Calculated properties

Hf2TiSe6 (hafnium titanium selenide) [R-3, No. 148] / r²SCAN+D3(BJ)+SOC (remark: doubtful: the gap is so narrow that the bands may be crossed or inverted) / calculated band gap 0.1 eV
BaSrAsI [R3m, No. 160] / HISS / calculated smallest direct gap 2.297 eV / shear modulus (Hill average) 16.21 GPa / Young's modulus (Hill average) 40.58 GPa / elastic constant C11 53.93 GPa / elastic constant C12 15.98 GPa / elastic constant C13 16.65 GPa
rutile-type ZrO2 [P42/mnm] / DFT (LDA) / volume 12 Å³ per atom; vs measured: ZrO2 (P21/c): volume 11.88 Å³/atom (diffraction)
Ta-Mo compound TaMo5 [P2/m, No. 10], [100] axis strained by +2%, remaining dimensions unchanged / DFT-PBEsol (remark: doubtful: it relaxed to a cell whose proportions differ from the given one's by over 8%) / density of states within about 0.2 eV of the Fermi level 0.511 states/eV per atom / energy relative to the unstrained cell 7.930 meV/atom / uniaxial stress, positive in tension 7.836 GPa
Ca2AuO2Br [R-3m, No. 166], biaxially strained by -3% in the (0001) plane / vdW-DF3-opt2 / calculated band gap 3.0 eV
BaScSi (barium scandium silicide) [P4/nmm, No. 129] / DFT-HSE06 / volume 29 Å³ per atom
TiMoHfC3 (titanium molybdenum hafnium carbide) [P3m1, No. 156] / DFT-PBEsol (remark: without LO-TO splitting) / highest zone-center phonon 700 cm⁻¹
Zn2HgTe3 (zinc mercury telluride) [I212121, No. 24] / DFT-PBEsol / volume 27 Å³ per atom
Ta2Nb [P4/nmm] / DFT-HSE06 / bulk modulus 198 GPa
Ta-Pt compound TaPt8 [I4/mmm, No. 139], [100] axis strained by +1.6%, remaining dimensions unchanged / DFT-r2SCAN / lowest optical phonon at the zone centre (negative if imaginary) 78.11 cm⁻¹
NaLiZnO2 (sodium lithium zinc oxide) [P3m1, No. 156] / WC / formation energy -1.6 eV per atom
InGa3P2Bi2 [Pm] / DFT-r2SCAN / density of states within about 0.2 eV of the Fermi level 0.106 states/eV per atom